Computed values

MACE-MPA-0 (machine-learned potential) run on MgZnO2 in Ima2, +2.25% uniaxial strain along [010] finished: total energy per atom referenced to zero strain = 2.259 meV per atom, uniaxial stress σ (positive in tension) = 2.569 GPa
optB88-vdW run on trigonal Se, uniaxial [0001] strain of +1% finished: orientationally averaged effective hole mass (harmonic average) = 0.295 m0, total energy per atom referenced to zero strain = 0.492 meV per atom, uniaxial stress σ (positive in tension) = 0.599 GPa [experiment: unstrained Se (trigonal, P3121): hole mass = 1.4 m_e (density-of-states)]
SCC-DFTB (tight binding) run on hexagonal diamond Si in P63/mmc, under biaxial strain of +0.5% in the (10-10) plane finished: average volume per atom = 20.5 Å³/atom [experiment: unstrained Si (Fd-3m): volume = 20.02 Å³/atom (298 K, diffraction)]
SevenNet-l3i5 (machine-learned potential) run on cubic Cd3SiO in Pm-3m (remark: without LO-TO splitting) finished: highest optical phonon frequency at Γ = 366 1/cm
PBEsol run on rock-salt RbCl finished: average volume per atom = 35.0 Å³/atom [experiment: volume = 35.60 Å³/atom (diffraction)]
LDA run on Bi2S3, sheet finished: average nearest-neighbor distance ⟨dNN⟩ = 2.744 Å, thickness t measured between outermost atomic centres = 6.562 Å, lattice parameter along the a axis = 3.951 Å, mean distance between the S site and its first-shell neighbors = 2.814 Å
HSE06+SOC run on rhombohedral GeTe finished: calculated minimum direct band gap = 0.899 eV
PW91 run on Na3NbO8 in I-42m, +2% biaxial strain in the (001) plane (remark: doubtful) finished: orientationally averaged effective hole mass (harmonic average) = 6.293 m0